| Crystal | Space group | Case | Theory | Remark | Result |
|---|---|---|---|---|---|
| tetragonal K5AuSe2 | I4/mcm | - | r2SCAN+rVV10 | - | volume 30 Å³/atom |
| orthorhombic Ba2LuHfHO5 | Pma2 | - | r2SCAN | - | r2SCAN electronic dielectric constant 4.22 |
| CsNaCa2Re2O10 | P4/nmm | (001) surface | r2SCAN | - | E_vac − E_VBM 4.6 eV |
| Nb2Al2C | P63/mmc | - | r2SCAN | - | K_0 147 GPa |
| Ca2MnSnO6 | P21/c | (11-2) surface | r2SCAN+U | - | E_vac − E_VBM 6.5 eV |
| monoclinic Tm11Sb2Te20 | P2/m | pH: 7 | a Pourbaix diagram (r2SCAN+rVV10, with tabulated energies of ions and oxides) | - | thermodynamic driving force for aqueous decomposition at pH 7 and a potential of 0 V 0.85 eV atom⁻¹; proportion of atoms other than O and H forming aqueous or gaseous species at 0 V and pH 7 33 %; volume ratio of oxygen-containing solid products to the parent phase at pH 7 and 0 V 0.0 |
| tetragonal TlBa4Mo5O20 | I-4 | treated as non-magnetic | r2SCAN+U | - | theoretical band gap E_g 2.1 eV |
| SnNb2SeS4 | P-1 | - | r2SCAN+rVV10 | - | net spin moment 0.0 μ_B/atom |
| tetragonal KAl(CN2)2 | P-4n2 | (100)-oriented surface | r2SCAN | - | surface energy σ 0.5 J/m^2 |
| tetragonal BaSnO | P4/nmm | (102)-oriented surface | r2SCAN+rVV10 | perhaps lowered by a distortion | surface energy σ 0.4 J/m^2 |
| TlCaAl3Si5O16 | P-1 | - | r2SCAN+rVV10 | - | volume 13 Å³/atom |
| hexagonal V5Ga3O | P63/mcm | - | r2SCAN | - | theoretical density 6.79 g/cc; energy relative to competing phases 41 meV atom⁻¹; cohesive energy (E_coh) 4.55 eV atom⁻¹; N(E_F) 0.47 per eV per atom |